Q: What does r2SCAN give for the (010) facet of Tb2Co2In (Cmmm, orthorhombic)?
A: The workfunction is 3.86 eV.

Task: estimate the Meep, on r2SCAN result for CuCo4Se8 (F-43m, cubic).
Answer: wire-grid polarizer extinction ratio at 248 nm 16.8 dB and WGP transmittance at 248 nm 42 %

Task: estimate the r2SCAN result for Sc3O4Cl (Cmcm).
Answer: net magnetic moment μ 0.00 Bohr magnetons per atom

Task: estimate the r2SCAN+rVV10 result for K2Mo2O7 (P-1, triclinic).
Answer: V/N 15.4 Å^3/atom
Experimentally, it has a volume of 15.79 Å³/atom (diffraction).

Q: What does perturbation theory (r2SCAN) give for In2MoO6 (P42/mnm)?
A: The electronic dielectric constant supplied to AMSET is 5.8.

Q: What does r2SCAN give for SrSiO3 (R-3m)?
A: The V/N is 10.7 Å^3/atom.
In experiments on SrSiO3 (C2/c), the volume is 14.92 Å³/atom (293 K, diffraction).

Task: estimate the r2SCAN result for Y3SbSe2 (P-3m1).
Answer: net magnetic moment μ 0.00 Bohr magnetons per atom

Task: estimate the r2SCAN+U result for the (201) facet of BeGa2O4 (Pnma, orthorhombic).
Answer: surface energy per unit area 1.62 J/m^2